DFT results

With rSCAN, we obtain for tetragonal Li2CN2 (lithium carbodiimide) (space group I4/mmm, No. 139) (at 3 GPa) a harmonic average of the effective mass of holes over crystal directions of 1.092 m0.
With DFT (LDA), we obtain for trigonal MgZnO2 (space group P3m1, No. 156) (+4.5% uniaxial strain along [0001], other dimensions held) (remark: doubtful) a harmonic average of the effective mass of holes over crystal directions of 0.737 m0.
With DFT (LDA), we obtain for rhombohedral NaN3 (sodium azide) (space group R-3m, No. 166) (+3% uniaxial strain along [0001], other dimensions held) a harmonic average of the effective mass of holes over crystal directions of 2.089 m0, a strain energy Es of 3.935 meV atom⁻¹ and a σ_uniaxial (tensile > 0) of 3.453 GPa.
With WC, we obtain for tetragonal AlBAs2 (space group P-4m2, No. 115) a harmonic average of the effective mass of holes over crystal directions of 0.217 m0.
With RPBE, we obtain for Sr2ZnN2 (space group I4/mmm) (+2.25% biaxial strain in the (001) plane, other dimensions held) (remark: doubtful) a harmonic average of the effective mass of holes over crystal directions of 0.848 m0.
Calculations on trigonal BeZnS2 (space group P3m1, No. 156) (+3% uniaxial strain along [0001], other dimensions held) with DFT (r2SCAN) yield a harmonic average of the effective mass of holes over crystal directions of 0.559 m0.
Calculations on SrZnAsF (space group P4/nmm) with DFT-PBEsol (remark: doubtful) yield a harmonic average of the effective mass of holes over crystal directions of 0.339 m0.
Calculations on trigonal SbCuS2 (space group P3m1, No. 156) with DFT-PBEsol yield a harmonic average of the effective mass of holes over crystal directions of 0.419 m0, a Voigt–Reuss–Hill shear modulus of 30.58 GPa, an E_Hill of 81.57 GPa, a C11 of 132.1 GPa and a C12 of 54.17 GPa.
With DFT-PBEsol, we obtain for zinc-blende beryllium sulphide (at 6 GPa) a harmonic average of the effective mass of holes over crystal directions of 0.440 m0, a Voigt–Reuss–Hill shear modulus of 70.31 GPa, an E_Hill of 176.4 GPa, a C11 of 184.6 GPa and a C12 of 87.24 GPa.
Calculations on zinc-blende ZnO (-1% biaxial strain in the (001) plane) with DFT-PBE yield a harmonic average of the effective mass of holes over crystal directions of 0.382 m0. Experiment gives unstrained ZnO (wurtzite, P63mc) a hole mass of 0.59 m_e.
With DFT-PBE, we obtain for trigonal CaMg2Bi2 (space group P-3m1, No. 164) a harmonic average of the effective mass of holes over crystal directions of 0.083 m0. As measured, CaMg2Bi2 (P-3m1) has a hole mass of 0.46 m_e (single crystal, density-of-states mass from room-temperature Seebeck and Hall data).
Calculations on trigonal ScAl2N3 (space group P3m1, No. 156) with GLLB-SC (remark: doubtful) yield a harmonic average of the effective mass of holes over crystal directions of 1.586 m0.
Calculations on cubic boron phosphide (-3% biaxial strain in the (111) plane) with PBE+D3(BJ) yield a harmonic average of the effective mass of holes over crystal directions of 0.290 m0, a strain energy Es of 31.36 meV atom⁻¹ and an average in-plane stress (σxx + σyy)/2 (tensile > 0) of -15.14 GPa.
Calculations on AlSb (aluminum antimonide) (+1.8% shear strain between [001] and [110]) with mBJ yield a harmonic average of the effective mass of holes over crystal directions of 0.245 m0. As measured, unstrained AlSb (F-43m) has a hole mass of 0.4 m_e.
With mBJ, we obtain for hexagonal Na3Sb (space group P63/mmc) a harmonic average of the effective mass of holes over crystal directions of 0.601 m0.
With PBE+D3, we obtain for 2H-tin(IV) sulfide (space group P-3m1, No. 164) (-0.5% biaxial strain in the (0001) plane) (remark: doubtful) a harmonic average of the effective mass of holes over crystal directions of 1.583 m0.
Calculations on tetragonal PbBrCl (lead chlorobromide) (space group P4/nmm, No. 129) with GLLB-SC yield a harmonic average of the effective mass of holes over crystal directions of 0.767 m0.
With DFT (LDA), we obtain for rhombohedral ScCuO2 (remark: doubtful) a harmonic average of the effective mass of holes over crystal directions of 0.887 m0.
With MS2, we obtain for B3 beryllium telluride a harmonic average of the effective mass of holes over crystal directions of 0.303 m0.
Calculations on cubic Li4Zn4PN3 (space group P-43m, No. 215) with LAK yield a harmonic average of the effective mass of holes over crystal directions of 0.292 m0.
With DFT (LDA), we obtain for rutile SnO2 (space group P42/mnm) (-0.8% biaxial strain in the (001) plane) a harmonic average of the effective mass of holes over crystal directions of 1.428 m0, a strain energy Es of 1.510 meV atom⁻¹ and an average in-plane stress (σxx + σyy)/2 (tensile > 0) of -2.608 GPa.
Calculations on tetragonal B2PSb (space group P-4m2, No. 115) (at 4 GPa) with DFT (LDA) yield a harmonic average of the effective mass of holes over crystal directions of 0.245 m0.
Calculations on NaCl-type strontium telluride (+2.4% biaxial strain in the (110) plane) with GLLB-SC yield a harmonic average of the effective mass of holes over crystal directions of 0.417 m0.
With BLYP, we obtain for tetragonal BPS4 (boron thiophosphate) (space group I-4, No. 82) (remark: doubtful) a harmonic average of the effective mass of holes over crystal directions of 1.197 m0.
With DFT-PBEsol, we obtain for cubic Na4Br3Cl (space group Pm-3m, No. 221) a harmonic average of the effective mass of holes over crystal directions of 1.010 m0, a Voigt–Reuss–Hill shear modulus of 12.90 GPa, an E_Hill of 32.55 GPa, a mixing enthalpy with respect to Fm-3m NaCl and Fm-3m NaBr of 8.378 meV atom⁻¹, a ν_VRH of 0.262 and a speed of sound (longitudinal, polycrystalline) of 3.617 km/s.
Calculations on tetragonal YGaN2 (space group P-4m2, No. 115) (+1.5% biaxial strain in the (110) plane) with PW91 yield a harmonic average of the effective mass of holes over crystal directions of 1.479 m0, a strain energy Es of 2.189 meV atom⁻¹ and an average in-plane stress (σxx + σyy)/2 (tensile > 0) of 1.508 GPa.
Calculations on cubic SrF2 (space group Fm-3m) (-0.75% biaxial strain in the (110) plane) with WC (remark: doubtful) yield a harmonic average of the effective mass of holes over crystal directions of 2.096 m0.
With DFT-PBE, we obtain for InBN2 (space group P-4m2) a harmonic average of the effective mass of holes over crystal directions of 0.311 m0.
With DFT-PBEsol, we obtain for 3C-silicon carbide a harmonic average of the effective mass of holes over crystal directions of 0.492 m0. Experimentally, SiC (F-43m) has a hole mass of 0.45 m_e (3C).
Calculations on trigonal AlBP2 (space group P3m1, No. 156) (+1% biaxial strain in the (11-20) plane) with DFT-PBE yield a harmonic average of the effective mass of holes over crystal directions of 0.406 m0, a strain energy Es of 2.562 meV atom⁻¹ and an average in-plane stress (σxx + σyy)/2 (tensile > 0) of 2.556 GPa.
Calculations on zinc-blende boron nitride (-0.5% biaxial strain in the (111) plane) with DFT-PBE yield a harmonic average of the effective mass of holes over crystal directions of 0.521 m0, a strain energy Es of 0.965 meV atom⁻¹ and an average in-plane stress (σxx + σyy)/2 (tensile > 0) of -5.234 GPa.
Calculations on GaAlP2 (space group P-4m2) (+2% biaxial strain in the (001) plane, other dimensions held) with LDA+SOC yield a harmonic average of the effective mass of holes over crystal directions of 0.275 m0.